Compound, Space group, Case, Functional, Remark, Theoretical band gap [eV], lab value
(010)-oriented ordered In0.25Al0.75As surface, Cm, film 6.1 angstroms in thickness, HSE06@PBE, -, 0.9, -
zinc-blende ZnS, -, -, DFT-HSE06, -, 3.2, "band gap = 3.54 eV (zincblende, 300 K, direct)"
(001)-oriented Ge-III surface, -, 5.3 Å layer with hydrogen surface passivation, HSE06@PBE, -, 2.6, -
(100)-oriented HfO2 surface, P42/nmc, film 3.6 angstroms in thickness, DFT-PBEsol, -, 4.0, bulk HfO2 (phase not stated): band gap = 5.6 eV
TiSiO4, C2, -, DFT-PBEsol, -, 3.7, -
(100)-oriented RuRh surface, C2, film 5.7 angstroms in thickness, DFT (LDA), -, 0.0, -
Rb2CaH4, -, "thin film exposing the (001) face, thickness ~15 Å, Br replacing the outermost H atoms", DFT-r2SCAN, -, 4.1, -
(10-10)-oriented hexagonal close-packed Ru surface, -, film 18.8 angstroms in thickness, LDA (VWN), -, 0.0, "bulk Ru (P63/mmc): band gap = 0 eV (a metal, no gap)"
beta-Si3N4, P63/m, -, SCAN, -, 4.8, Si3N4 (amorphous): band gap = 5.0 eV (stoichiometric)
HfTaSe4, P2/m, "2D sheet, number of layers: 2", vdW-DF-cx, -, 0.0, -
TaV2Mn3Sn2, Amm2, -, LAK, doubtful, 0.0, -
(11-20)-oriented Mg2Zn2S3Se surface, P3m1, film 9.8 angstroms in thickness, revPBE, -, 2.7, -
CaCu5, P6/mmm, -, vdW-DF-cx, -, 0.0, -
(11-20)-oriented TiSiC2 surface, P3m1, film 4.9 angstroms in thickness, DFT-PBEsol, -, 0.4, -
(100)-oriented C54 TiGe2 surface, -, film 4.9 angstroms in thickness, rev-vdW-DF2, -, 0.0, "bulk TiGe2 (Fddd): band gap = 0 eV (metallic, no gap)"
(010)-oriented ordered CdSe0.2Te0.8 surface, R3m, film 4.5 angstroms in thickness, DFT-r2SCAN, -, 2.4, "bulk CdSe0.2Te0.8 (alloy, F-43m): band gap = 1.43 eV (photoluminescence)"
(100)-oriented NbAs surface, I41md, film 5.2 angstroms in thickness, HSE03, "doubtful: the step to a band edge, which was taken from another method's bands, may not hold here", 0.0, "bulk NbAs (I41md): band gap = 0 eV (a metal, no gap)"
ThSi2-type BaGe2, I41/amd, -, DFT-PBE, -, 0.0, "BaGe2 (orthorhombic, Pnma): band gap = 1.0 eV"
(100)-oriented HfGeO4 surface, Cmmm, film 6.6 angstroms in thickness, HSE06@PBE, -, 3.2, -
SiH, P-3m1, "2D sheet, number of layers: 5", rev-vdW-DF2, -, 2.0, -
KIn2Ga, F-43m, -, PW91, -, 0.0, -
(001)-oriented rock-salt CdS surface, Fm-3m, film 13.6 angstroms in thickness, DFT-HSE06, -, 1.0, bulk CdS (phase not stated): band gap = 2.4 eV (bulk macrocrystals)
Ga3P2As, Imm2, -, HSE06@PBE, -, 1.9, -
ordered W0.5Mo0.5Te2, Cm, -, HSEsol, -, 1.2, -